Calculated properties

CrLi3F6 (P21/c, no. 14) by r²SCAN+rVV10 → calculated band gap 3.69 eV
CoMg2H5 (Cmcm, no. 63) by DFT-r2SCAN → total magnetic moment per atom 0.00 μB/atom
ordered Hf0.5Zr0.5Ni2Si2 (P4/mmm, no. 123) by DFT-r2SCAN → mean atomic volume 13.5 A^3/atom
AmB6 (Pm-3m) by DFT-PBE → ΔEf -0.43 eV per atom
MoCaRa2O6 (Fm-3m, no. 225) by DFT-HSE06 → total magnetic moment per atom 0.00 μB/atom
MnHfP (Pnma, no. 62) by DFT-PBE → total magnetic moment per atom 0.64 μB/atom; vs lab value: saturation moment per atom 0.6667 μB (orthorhombic TiNiSi-type, 2 K, magnetometry)
AuRb3Si4 (Pmmn, no. 59) by r²SCAN+rVV10 → incompressibility 25 GPa
Sr2Eu2Sb2O (I4/mmm) by DFT-r2SCAN → ΔEf -1.84 eV per atom
TlSnSbSe3 (P63) by DFT-r2SCAN → total magnetic moment per atom 0.00 μB/atom
Al3ZrYC4 (P63mc, no. 186) by DFT-r2SCAN → ΔEf -0.51 eV per atom
La2UN2 (P-3m1) by DFT-HSE06 → largest site-resolved magnetic moment 1.59 μB, net magnetization 0.01 T
Bi13O12Cl15 (P-1), no spin by r²SCAN+rVV10 → shear modulus of elasticity 17.8 GPa, Young's modulus 45.2 GPa
V5O4F2 (P-3m1, no. 164) by r²SCAN+rVV10 (remark: the magnetic order is undecided) → largest site-resolved magnetic moment 2.12 μB, net magnetization 0.00 T, energy of the lowest non-ferromagnetic order relative to the ferromagnetic state -397 meV per magnetic atom
NbCo2CsO6 (C2/m, no. 12) by r²SCAN+rVV10 → total magnetic moment per atom 0.00 μB/atom
LuKO2 (R-3m, no. 166) by DFT-HSE06 → mean atomic volume 15.4 A^3/atom
stibivanite-2M (VSb2O5) by r²SCAN+U+rVV10 → largest site-resolved magnetic moment 0.69 μB, net magnetization 0.00 T, energy of the lowest non-ferromagnetic order relative to the ferromagnetic state -3 meV per magnetic atom